Task: estimate the r2SCANh result for Y₃InS₆ (No. 146).
Answer: theoretical smallest direct gap 3.118 eV

Task: estimate the PBEsol+DMFT result for Ni₃In (No. 221) (-2.4% uniaxial deformation along [001]).
Answer: largest persistent d-electron local moment in the paramagnet 0.221 μB, largest instantaneous d-shell magnetic moment 1.005 μB and ratio of the quasiparticle effective mass to the band mass 1.895

Task: estimate the DFT (PBEsol) result for FeNi₂Te₄ (No. 12) ((001) biaxial strain, ε = +3%).
Answer: lowest Γ-point phonon frequency excluding acoustic modes (imaginary reported as negative) 51.96 cm-1

Task: estimate the PBEsol+SOC result for InAl₂SbAs₂ (No. 71) (remark: doubtful: it includes the strain energy of another functional's geometry).
Answer: E_form -0.07 eV/atom

Q: What does ωB97X give for Cs₂CoS₂F (No. 164) (+2.25% uniaxial deformation along [0001])?
A: The theoretical band gap is 6.68 eV.

Q: What does r2SCAN meta-GGA give for dizirconium carbide (No. 162)?
A: The ρ_calc is 6.323 g/cc, the average nearest-neighbor distance is 2.322 Å, the cell parameter a is 5.740 Å, the c-axis lattice parameter is 5.369 Å and the mean distance d_avg of the 3 nearest atoms from the Zr site is 2.330 Å.

Q: What does DFT-LDA give for BN (F-43m) (-0.5% biaxial strain in the (111) plane)?
A: The cell volume per atom is 5.7 Å³/atom.
Measurements on unstrained BN (F-43m) find a volume of 5.91 Å³/atom (diffraction).

Task: estimate the r2SCAN meta-GGA result for LaNaOSe (No. 129).
Answer: cell volume per atom 21.3 Å³/atom

Q: What does PET-OMAD-S+D3(BJ) (machine-learned potential) give for SrCuLaSe3 (P21/m)?
A: The G_H is 25.90 GPa, the Young's modulus (Voigt–Reuss–Hill average) is 66.22 GPa, the Voigt-Reuss-Hill Poisson ratio ν_VRH is 0.278, the longitudinal wave speed c_L in a polycrystal is 3.831 km/s, the v_t (polycrystal) is 2.124 km/s and the θ_D from elastic constants is 239.6 K.

Q: What does BEEF-vdW give for thallium bismuth sulfide (No. 160) (remark: without LO-TO splitting)?
A: The highest-frequency Γ mode without LO–TO splitting is 236 cm-1.

Q: What does HSE06+D3(BJ) give for MoSSe (No. 8) ((100) biaxial strain, ε = +1.5%)?
A: The theoretical band gap is 1.14 eV.
In experiments on MoSSe (Janus 1H monolayer, P3m1), the optical gap is 1.75 eV (monolayer, 77 K, photoluminescence).

Task: estimate the r2SCAN+SOC result for AgCu₂InSe₄ (No. 121) (with the lattice vectors of AgCd₂InSe₄).
Answer: electronic density of states near the Fermi level (within about 0.2 eV) 0.903 states/eV per atom